Crystal & Symmetry & System & Theory & Remark & Result & expt. \\
\hline
trigonal BeZnSe$_2$ & P3m1, trigonal & +4.5% shear deformation between [0001] and [11-20] & GGA-PBE & - & E$_{strained}$ − E$_{unstrained}$ 3.904 meV atom⁻¹; σ$_{shear}$ 1.363 GPa & - \\
orthorhombic As$_{2}$Co$_{8}$P$_{3}$Tb & Pmmn, orthorhombic & - & GGA-PBE & - & volume per atom 12.7 Å³ per atom & - \\
trigonal In$_3$GaSe$_3$S & P3m1, trigonal & (0001) biaxial strain, ε = +3% & PBE+D3(BJ) & - & lattice parameter a 4.036 Å; c-axis lattice parameter 16.05 Å; theoretical density 5.011 g/cm3; mean NN distance 2.611 Å; shortest S–neighbor distance in the first coordination shell 2.568 Å; longest center-to-vertex distance in the S coordination polyhedron 2.568 Å & - \\
Cs2Ge2Cl3Br3 & P-4m2 & on the lattice of Cs2Sn2Cl3Br3 & GGA-PBE & - & mean NN distance 3.089 Å; mean Ge-site bond distance (CN = 6) 2.891 Å & - \\
B2 CoFe & - & - & GGA-PBEsol & doubtful & mean magnitude of the group velocity on the Fermi surface 3.403 10⁵ m/s & - \\
trigonal ditantalum nitride & P-3m1, trigonal & - & RPBE & - & volume per atom 13.8 Å³ per atom & - \\
orthorhombic TeSe & Imma, orthorhombic & - & GGA-PBEsol & - & volume per atom 26.6 Å³ per atom & - \\
Sn2Pb3Si3 & P3m1 & - & MACE-MPA-0 (machine-learned potential) & - & formation enthalpy 0.33 eV atom⁻¹ & - \\
delafossite copper indium oxide & R-3m, rhombohedral & - & PBE+D3(BJ) & - & electron effective mass m* 0.48 m0 & - \\
cubic Si$_7$Ge & P-43m, cubic & (001) biaxial strain, ε = -1.2% & r²SCAN & - & calculated smallest direct gap 0.495 eV & - \\
HfSe2 & P42/nmc & - & HSE06@PBE & - & calculated E$_g$ 0.96 eV & HfSe2 (CdI2 type, P-3m1): band gap 1.13 eV (indirect, optical absorption) \\
monoclinic La$_4$S$_5$O & Cm, monoclinic & (001) biaxial strain, ε = -3.6% & GGA-PBE & - & lattice parameter a 16.50 Å; b lattice parameter 4.134 Å; c-axis lattice parameter 8.112 Å; theoretical density 4.863 g/cm3; mean NN distance 2.673 Å; shortest S–neighbor distance in the first coordination shell 2.783 Å & - \\
rhombohedral InAlO$_3$ & R3c, rhombohedral & - & GGA-PBE & - & volume per atom 10.6 Å³ per atom & - \\
cubic Ta$_3$SiC$_4$ & P-43m, cubic & +3% [001] uniaxial strain, lateral dimensions fixed & r²SCAN & - & average DOS within approximately ±0.2 eV of the Fermi level 0.525 states/eV per atom; E$_{strained}$ − E$_{unstrained}$ 11.00 meV atom⁻¹; uniaxial normal stress (compression negative) 8.862 GPa & - \\
ZrO2 & Fm-3m & on the lattice of CeO2 & r²SCAN & without LO-TO splitting & top zone-centre optical mode 423 1/cm & unstrained ZrO2 (monoclinic, P21/c): highest zone-centre phonon 757 cm⁻¹ (highest Raman-active mode, Raman spectroscopy) \\
tetragonal silica & I4$_1$/amd, tetragonal & - & GLLB-SC & - & calculated E$_g$ 9.61 eV & SiO2 (amorphous): band gap 8.9 eV (approximate) \\
orthorhombic Pt$_2$InSb & Pmn2$_1$, orthorhombic & lattice parameters set to Pt$_2$InAs values & r²SCAN & - & average DOS within approximately ±0.2 eV of the Fermi level 0.290 states/eV per atom & - \\
epsilon-triiron nitride & - & - & GGA-PBE & - & total magnetic moment per atom 1.55 μ_B/atom & saturation moment per atom 1.5 μB (spontaneous magnetisation) \\
orthorhombic WMo & Cmmm, orthorhombic & - & r²SCAN & - & volume per atom 15.8 Å³ per atom & - \\
trigonal GaAlAsSb & P3m1, trigonal & (0001) biaxial strain, ε = -2% & GGA-PBEsol & - & lowest optical-branch frequency at the BZ center (negative for an imaginary mode) 47.29 1/cm & - \\
cubic LaAlO3 & Pm-3m & on the lattice of LaFeO3 & r²SCAN & - & calculated smallest direct gap 4.119 eV & unstrained LaAlO3 (perovskite, R-3c): band gap 5.6 eV \\
trigonal TaMoN$_2$ & P3m1, trigonal & +1% [0001] uniaxial strain, lateral dimensions fixed & r²SCAN & - & average DOS within approximately ±0.2 eV of the Fermi level 0.313 states/eV per atom & - \\
trigonal Ge$_2$SbGaTe$_5$ & P3m1, trigonal & (0001) biaxial strain, ε = -0.75% & rev-vdW-DF2 & - & strain perpendicular to the (0001) plane 0.767 % & - \\
tetragonal Ti$_4$H$_5$ & P-42m, tetragonal & - & DFT-LDA & - & volume per atom 8.6 Å³ per atom & - \\
trigonal InGa$_3$Te$_2$Se$_2$ & P3m1, trigonal & - & PBE+D4 & - & electron effective mass m* 0.08 m0 & - \\
MgZnO2 & R-3m & +2.4% biaxial strain in the (0001) plane, other dimensions held & PBE+D3 & - & E$_{strained}$ − E$_{unstrained}$ 12.82 meV atom⁻¹; direction-averaged in-plane stress σ$_{ip}$ (positive for tension) 8.229 GPa & - \\
rhombohedral Mg$_2$SnSiO$_6$ & R3, rhombohedral & (0001) biaxial strain, ε = +1.5% & r²SCAN & - & electron effective mass m* 0.39 m0 & - \\
hexagonal YFe$_2$ & P6$_3$/mmc, hexagonal & (0001) biaxial strain, ε = +2.25% & GGA-PBEsol & - & average DOS within approximately ±0.4 eV of the Fermi level 1.054 states/eV per atom; spin polarisation near the Fermi level -17.66 %; maximum site-projected spin moment 1.832 μ_B; E$_{strained}$ − E$_{unstrained}$ 8.262 meV atom⁻¹; direction-averaged in-plane stress σ$_{ip}$ (positive for tension) 3.562 GPa & unstrained YFe2 (cubic, Fd-3m): ordered moment 1.77 μB (for Fe, from net magnetization and neutron Y moment) \\
rhombohedral In$_2$GaAlO$_6$ & R3, rhombohedral & +3% [11-20] uniaxial strain, lateral dimensions fixed & GGA-PBEsol & - & mean NN distance 1.973 Å; shortest O–neighbor distance in the first coordination shell 1.897 Å; longest center-to-vertex distance in the O coordination polyhedron 2.301 Å & - \\
tetragonal BaNi$_2$As$_2$ & I4/mmm, tetragonal & pressure: 6 GPa & PET-OMat-S (machine-learned potential) & - & volume per atom 18.6 Å³ per atom & - \\
monoclinic W$_2$V$_2$S$_5$Te$_3$ & Cm, monoclinic & (100) biaxial strain, ε = +2.4% & r²SCAN+rVV10 & - & average DOS within approximately ±0.4 eV of the Fermi level 0.397 states/eV per atom; E$_{strained}$ − E$_{unstrained}$ 14.25 meV atom⁻¹; direction-averaged in-plane stress σ$_{ip}$ (positive for tension) 4.622 GPa & - \\
α-tungsten monoboride & I4$_1$/amd, tetragonal & under uniaxial strain of -2% in the [110] direction & GGA-PBEsol & doubtful: the average over energy may be far from the value at the Fermi level itself, and can even change the other way & average DOS within approximately ±0.2 eV of the Fermi level 0.299 states/eV per atom & - \\